1. SrZnGa [P6_3/mmc]: GGA-PBEsol cell volume per atom 24.0 Å³/atom
2. NaPtPS2O2 [Ima2]: r²SCAN+D3(BJ)-ATM cell volume per atom 21.6 Å³/atom
3. L12 Fe3Ge, -1% [111] uniaxial strain: BEEF-vdW cell volume per atom 12.1 Å³/atom; vs experiment: unstrained Fe3Ge (P63/mmc): volume = 12.21 Å³/atom (diffraction)
4. Ru3Al2Sn [P-3m1]: DFT-LDA cell volume per atom 14.0 Å³/atom
5. Sr3PbS4 [Pmmm]: PET-MAD-S 1.6 (machine-learned potential) cell volume per atom 27.5 Å³/atom
6. LiO8 [C2/m]: BEEF-vdW cell volume per atom 11.1 Å³/atom
7. TaNbMo2C3 [R3m]: r²SCAN cell volume per atom 11.8 Å³/atom
8. BaPt2In2 [I4/mmm], pressure: 3 GPa: HSE cell volume per atom 23.6 Å³/atom
9. IrPtCu2Al4 [Cmm2]: PET-OMat-S (machine-learned potential) cell volume per atom 13.9 Å³/atom
10. Zn2InN [P6_3/mmc]: GGA-PBEsol cell volume per atom 15.0 Å³/atom
11. Li2Na2STe [P4mm]: PBEsol+D3(BJ) cell volume per atom 20.8 Å³/atom
12. GaAlS3 [Cmc2_1]: MACE-MPA-0+D3(BJ) (machine-learned potential) cell volume per atom 19.4 Å³/atom
13. ordered Ta0.25Nb0.75 [P2/m]: optB88-vdW cell volume per atom 18.2 Å³/atom
14. CaPdAlSi2 [I-4m2], (100)-plane biaxial strain: +2.4%: MS0 cell volume per atom 18.1 Å³/atom
15. ordered Ga0.75Al0.25P0.25As0.75 [Amm2]: MS-B86bl cell volume per atom 22.7 Å³/atom
16. Sr2CaO3 [P-3m1]: r²SCAN cell volume per atom 16.1 Å³/atom
17. Be3MgSeTe3 [R3m]: GFN1-xTB (tight binding) cell volume per atom 21.8 Å³/atom
18. BaIr2Sn2 [I4/mmm]: GGA-PBEsol cell volume per atom 23.3 Å³/atom
19. TiRuGa [P-62m]: r²SCAN+SOC cell volume per atom 14.7 Å³/atom
20. ScRhTe [F-43m], (001)-plane biaxial strain: +0.75%: GGA-PBEsol cell volume per atom 20.5 Å³/atom
21. D022 NbGa3: GGA-PBEsol cell volume per atom 15.4 Å³/atom; vs experiment: volume = 15.65 Å³/atom (293 K, diffraction)
22. InSn2Te3 [C2/m]: HSE cell volume per atom 31.3 Å³/atom
23. Na3H2At [I4/mmm], +1% biaxial strain in the (001) plane: r²SCAN cell volume per atom 21.5 Å³/atom
24. LaCd2 [P6/mmm]: HISS cell volume per atom 27.5 Å³/atom
25. Nb3W2Mo4 [P-3m1]: GGA-PBEsol cell volume per atom 16.0 Å³/atom
26. Mg2ZnBN3 [P6_3/mmc]: optB86b-vdW cell volume per atom 12.2 Å³/atom
27. AgGaAl5 [P4/mmm]: GGA-PBEsol cell volume per atom 17.5 Å³/atom
28. OsAlCl6 [R-3m]: r²SCAN+rVV10 (remark: not the ground state) cell volume per atom 30.3 Å³/atom
29. Ti6Nb3Ni2Pd [Cmmm]: GGA-PBEsol (remark: doubtful: it relaxed to a cell whose proportions differ from the given one's by over 8%) cell volume per atom 15.3 Å³/atom
30. Ac2SeSBr2 [P-4m2], (001)-plane biaxial strain: +0.5%: r²SCAN+D3(BJ) cell volume per atom 32.6 Å³/atom
31. NaLiTeO4 [I-4], +0.8% [110] uniaxial strain: B3LYP cell volume per atom 16.9 Å³/atom
32. InBr2Cl [P1]: optB88-vdW cell volume per atom 30.2 Å³/atom